First-principles data

rhombohedral Ge4SSeTe2 (R3m, no. 160)
functional: rev-vdW-DF2
formation energy: -0.2 eV/atom

cubic HfRhCuAl (F-43m, no. 216)
functional: MACE-MPA-0 (machine-learned potential)
lowest optical phonon at the zone centre (negative if imaginary): 104.5 cm⁻¹

monoclinic Mg2Sn2P3As (C2, no. 5), +0.75% (001) biaxial strain
functional: GGA-PBEsol
calculated band gap: 1.0 eV

monoclinic HfO2, pressure: 2 GPa
functional: AM05
calculated smallest direct gap: 4.161 eV
measured: HfO2 (monoclinic, P21/c) at ambient pressure: smallest direct gap 5.61 eV (powder, 300 K, diffuse reflectance)

orthorhombic CaLaPdAu (Amm2, no. 38)
functional: HSEsol
density of states within about 0.2 eV of the Fermi level: 0.521 states/eV per atom
mean Fermi velocity: 4.858 10⁵ m/s

Na2H4O2BrI (Pmm2)
functional: r²SCAN
density: 2.757 g/cm³
mean distance to the nearest neighbour: 1.561 Å
lattice constant a: 4.403 Å
lattice constant b: 7.015 Å
lattice constant c: 5.631 Å
mean distance from Na to its 2 nearest neighbours: 2.372 Å

cubic FeRhCoSi (F-43m, no. 216)
functional: OFR2
magnetic moment: 1.3 μB/atom

monoclinic Ba3SrAu4Sn2 (C2, no. 5)
functional: LDA
remark: doubtful: it includes the strain energy of another functional's geometry
energy of mixing from Ba2Au2Sn and Sr2Au2Sn in the Immm structure: 5.901 meV/atom

hexagonal TiGe (P-6m2, no. 187)
functional: PET-OMat-S (machine-learned potential)
lowest optical phonon at the zone centre (negative if imaginary): -63.69 cm⁻¹

trigonal Al2BPAs2 (P3m1, no. 156), biaxially strained by +1% in the (0001) plane, cell otherwise fixed
functional: r²SCAN
mean distance to the nearest neighbour: 2.263 Å
shortest distance from Al to its first shell of neighbours: 2.370 Å
longest distance from Al to its first shell of neighbours: 2.438 Å

trigonal ScInAlN3 (P3m1, no. 156)
functional: r²SCAN
formation energy: -1.1 eV/atom

L10 IrMn (P4/mmm, no. 123), uniaxial [001] strain of +1.5%
functional: r²SCAN
density of states within about 0.4 eV of the Fermi level: 1.126 states/eV per atom
highest zone-centre vibration of the computed cell: 244.4 cm⁻¹
largest spin moment on one atom: 3.465 μB
energy relative to the unstrained cell: 1.645 meV/atom
uniaxial stress, positive in tension: 2.252 GPa